DFT results

revPBE+D3 run on lawsonite (CaAl2Si2O7(OH)2·H2O) (Cmcm) finished: lattice parameter a = 5.838 Å, lattice constant b = 8.837 Å, c-axis lattice parameter = 13.188 Å; vs observed: a = 5.847, b = 8.79, c = 13.128 Å (295 K, diffraction, on the paper's own axes)
DFT-r2SCAN run on perovskite sodium manganese trifluoride finished: lattice parameter a = 5.746 Å, lattice constant b = 7.952 Å, c-axis lattice parameter = 5.495 Å; vs observed: a = 5.747, b = 8.004, c = 5.548 Å (diffraction, on the paper's own axes)